Computed values

GGA-PBEsol run on Al2Ga2BAs5 (R3m, #160), -3.6% strain applied along the [0001] axis finished: volume = 20.6 Å³ per atom
PET-OMat-S (machine-learned potential) run on AlNiPdTi (P-6m2, #187), (10-10) in-plane biaxial strain of +1% finished: volume = 14.9 Å³ per atom
PET-OMAD-S (machine-learned potential) run on GeSb2Se2Te2 (R-3m) finished: volume = 25.9 Å³ per atom
r²SCAN run on V2NbO6 (P42/mnm, #136) finished: volume = 10.5 Å³ per atom
r2SCAN+D4 run on C3Cl3N3 (C2/c, #15), under 8 GPa pressure finished: volume = 13.0 Å³ per atom [experimental value: C3Cl3N3 (Pmmn) at ambient pressure: volume = 21.63 Å³/atom (diffraction)]
r²SCAN run on AlCuAgSc (F-43m, #216) finished: volume = 16.2 Å³ per atom
rVV10 run on CH4N2Se (P-421m, #113), (001) in-plane biaxial strain of +1% finished: volume = 14.0 Å³ per atom
r²SCAN run on Al7PSb6 (I-4m2, #119), +0.5% strain applied along the [100] axis finished: volume = 28.2 Å³ per atom
GGA-PBEsol run on WMoZr6N12 (Cm, #8) finished: volume = 12.2 Å³ per atom
GGA-PBEsol run on NaClF (I4/mmm, #139), (110) in-plane biaxial strain of +1.6% finished: volume = 17.3 Å³ per atom
GGA-PBEsol run on AlPb2AgLa (I-4m2, #119) finished: volume = 25.6 Å³ per atom
GGA-PBEsol run on YBO2Se (Cmc21) finished: volume = 19.1 Å³ per atom
r²SCAN run on CdMgBa2As4 (I-4m2, #119) finished: volume = 27.1 Å³ per atom
r²SCAN run on cubic perovskite TiLaO3 finished: volume = 12.2 Å³ per atom [experimental value: volume = 12.05 Å³/atom (diffraction)]
SCAN run on SnFr2H6 (P-3m1, #164) finished: volume = 19.0 Å³ per atom
GGA-PBEsol run on Cd3BeS2Te2 (Pm) finished: volume = 26.2 Å³ per atom